Calculated properties

PET-MAD-S 1.6 (machine-learned potential) run on CSi₅ (space group P3m1) finished: B0 = 105 GPa
LAK run on Hf3ZrN4 (space group P-1), C2/m order with 42% unlike pairs finished: near-Fermi-level density of states (DOS, window half-width ≈ 0.4 eV) = 0.275 states/eV per atom
PBE run on SnSb₂Te₄, atomically thin sheet finished: lattice parameter a = 4.374 angstrom, avg. NN distance rNN = 3.087 angstrom, z_max − z_min of the atomic positions = 11.14 angstrom
PBEsol run on Cd₂AsI (space group P6̄m2) finished: ΔEf = -0.17 eV per atom
PBE run on Mn3SnN (space group P-4m2) (remark: doubtful) finished: ΔEf = -0.18 eV per atom
GW (G0W0@PBE) run on Al3PAs2 (space group I-4m2), -1.5% uniaxial strain along [100] finished: computed minimum vertical band gap = 2.435 eV
GFN1-xTB (tight binding) run on TiMoS₄ (space group P6̄m2), -1.5% biaxial strain parallel to (0001) (remark: doubtful: it relaxed to a cell whose proportions differ from the given one's by over 8%) finished: computed E_gap = 0.10 eV
PBE run on ZrTiWN₃ (space group P3m1) (remark: doubtful: it includes the strain energy of another functional's geometry) finished: ΔEf = -1.17 eV per atom
PW91 run on ordered ZnS₀.₈₇₅Se₀.₁₂₅ (space group P3m1) (remark: doubtful: it includes the strain energy of another functional's geometry) finished: ΔEf = -0.80 eV per atom
PBEsol run on GeSe, sheet finished: average in-plane Young's modulus of the sheet = 46.38 N/m
PBE run on Au₅Cu₃Sn₈ (space group C2/m) finished: ΔEf = -0.13 eV per atom
PBE run on PtPdSi2 (space group P21/m) finished: ΔEf = -0.61 eV per atom
PBEsol run on Sc₂InN₃ (space group P3̄m1), +2% (101̄0) biaxial strain, out-of-plane dimension fixed finished: orientationally averaged effective hole mass (harmonic average) = 0.422 m_e, E(ε) − E(0) = 13.58 meV per atom, average in-plane stress (tensile positive) = 8.960 GPa
PBE run on cubic SrNbO₃ finished: volume = 13.4 Å³/atom; vs lab value: SrNbO3 (Pnma): volume 13.07 Å³/atom (diffraction)
SevenNet-0 (machine-learned potential) run on Li3OCl (space group Pm-3m) finished: softest optical mode frequency at q = 0 (negative if unstable) = 86.46 cm^-1
PBE run on LiSbSe₂ (space group Pmmm) finished: E − E(I41/amd ordering) = 48.73 meV per atom
PBE run on α-gallia, -1.5% biaxial strain parallel to (112̄0) (remark: doubtful) finished: orientationally averaged effective hole mass (harmonic average) = 1.377 m_e
PBE run on ordered AlAs₀.₇₅Sb₀.₂₅ (space group Cm), -0.5% biaxial strain parallel to (010) finished: CBM effective mass = 0.11 m_e
PBEsol run on Cu₂InAlO₄ (space group C2/m) finished: CBM effective mass = 0.51 m_e
r²SCAN+rVV10 run on tin(II) selenide (SnSe), atomically thin sheet, using the GeSe cell parameters finished: ionization energy = 4.29 eV
HSE06 run on ScInAl₂N₄ (space group P1), ordered, space group P1, 67% unlike pairs (remark: doubtful: it includes the strain energy of another functional's geometry) finished: E − E(Pm ordering) = -6.456 meV per atom
HSE06@PBE run on 3R-MoSSe (space group R3m) finished: computed E_gap = 1.10 eV; vs lab value: MoSSe (Janus 1H monolayer, P3m1): optical gap 1.75 eV (monolayer, 77 K, photoluminescence)
PBEsol run on C54-titanium disilicide, -0.8% biaxial strain parallel to (010) finished: volume = 13.7 Å³/atom; vs lab value: unstrained TiSi2 (Fddd): volume 14.14 Å³/atom (diffraction)
PBEsol run on Tl₆SiGeF₁₄ (space group Cmmm), -1.2% biaxial strain parallel to (100) (remark: doubtful) finished: orientationally averaged effective hole mass (harmonic average) = 1.159 m_e